SnCdSSe [P-6m2, hexagonal], keeping the CdPbSSe lattice; rev-vdW-DF2 (remark: doubtful: the gap is so narrow that the bands may be crossed or inverted); theoretical smallest direct gap: 0.203 eV
Ba2Mg2SeS3 [Pmm2], +2% uniaxial strain along [001], other dimensions held; DFT-HSE06; theoretical smallest direct gap: 3.062 eV
Ge3SnO8 [Pmmm, orthorhombic]; TASK; theoretical smallest direct gap: 2.774 eV
La3O4I [P4/mmm]; DFT-HSE06; theoretical smallest direct gap: 4.038 eV
Sn2PbMgTe4 [P2/m, monoclinic]; DFT-HSE06; theoretical smallest direct gap: 0.640 eV
TiSc2CaO6 [R-3, rhombohedral], keeping the CaSc2HfO6 lattice; MS1; theoretical smallest direct gap: 3.939 eV
SnCdS2 [C2/m, monoclinic], (001) biaxial strain, ε = +2.4%; M06-HF; theoretical smallest direct gap: 4.383 eV
ZnLiPO4 [I-4, tetragonal], -0.5% uniaxial strain parallel to [100]; DFT-HSE06; theoretical smallest direct gap: 7.160 eV
B7NP6 [R3, rhombohedral]; DFT-r2SCAN; theoretical smallest direct gap: 2.760 eV
RbCaSbI6 [P312]; DD-r2SCANH; theoretical smallest direct gap: 4.148 eV
TeSe3O12 [P2, monoclinic], +4.5% shear, axes [001] and [010]; DFT-r2SCAN; theoretical smallest direct gap: 1.630 eV
SnSr2O3F2 [P4/nmm, tetragonal]; DFT-r2SCAN; theoretical smallest direct gap: 3.189 eV
ZrTi2S5Se [P3m1, trigonal]; DFT-HSE06; theoretical smallest direct gap: 0.528 eV
Sc7YSr4O16 [Pm, monoclinic], P = 2 GPa; DFT-PBEsol; theoretical smallest direct gap: 3.441 eV
ZnNaAsO4 [I-4, tetragonal], +2% uniaxial strain parallel to [100]; DFT-HSE06; theoretical smallest direct gap: 5.149 eV
AlGeTe3 [P-31m, trigonal]; DFT-HSE06; theoretical smallest direct gap: 1.775 eV
LiHg2BSe4 [I-4], +1.5% biaxial strain in the (001) plane; DFT-PBEsol; theoretical smallest direct gap: 0.745 eV
PbGa2HgBr4 [C2/m, monoclinic]; HISS+SOC; theoretical smallest direct gap: 2.762 eV
Ba4SiGeO8 [Pmn21], at 4 GPa; PBE0-1/3; theoretical smallest direct gap: 8.034 eV
HgCd3STe3 [P3m1, trigonal], -0.5% uniaxial strain parallel to [11-20]; SOGGA11-X; theoretical smallest direct gap: 2.089 eV; energy relative to the unstrained cell: 0.156 meV/atom; uniaxial stress, positive in tension: -0.243 GPa
Li2Mg2SbBi [P4mm, tetragonal]; DFT-HSE06; theoretical smallest direct gap: 1.132 eV
SiBr2Cl [C2/m, monoclinic], P = 0.5 GPa; DD-r2SCANH; theoretical smallest direct gap: 7.155 eV
BiCaLi [P63mc, hexagonal]; PBE0; theoretical smallest direct gap: 1.964 eV
MgSb2O6 [C2/m, monoclinic]; DFT-HSE06; theoretical smallest direct gap: 3.313 eV; hole mass (harmonic mean over directions): 3.976 m_e; shear modulus (Hill average): 49.86 GPa; Young's modulus (Hill average): 130.2 GPa; Poisson's ratio (Hill average): 0.305; longitudinal speed of sound in a polycrystal: 5.716 km/s [observed: MgSb2O6 (P42/mnm): band gap 4.05 eV (powder, UV-vis diffuse reflectance)]
Al2Se3 [Imm2, orthorhombic]; GLLB-SC; theoretical smallest direct gap: 3.153 eV [observed: Al2Se3 (defect wurtzite, P63mc): band gap 3.1 eV (300 K)]
AuGaSe2 [P1]; sX-LDA; theoretical smallest direct gap: 1.456 eV
MgCdZn2Se2S2 [C2], -2.25% biaxial strain in the (001) plane, other dimensions held; DFT-HSE06; theoretical smallest direct gap: 2.893 eV; energy relative to the unstrained cell: 10.62 meV/atom; mean in-plane stress, positive in tension: -3.354 GPa
Al2InN3 [P-3m1, trigonal], P = 12 GPa; LAK; theoretical smallest direct gap: 4.255 eV
Cd2MgSeSTe [Cm, monoclinic], (001) biaxial strain, ε = +1%; DFT-PBEsol; theoretical smallest direct gap: 0.984 eV
PdYAs [F-43m, cubic]; GW (G0W0@HSE06); theoretical smallest direct gap: 0.754 eV
RbNaTe [F-43m, cubic]; RS-DDH; theoretical smallest direct gap: 3.360 eV
Pb3S2Se [I4/mmm], at 4 GPa; HSE12; theoretical smallest direct gap: 0.691 eV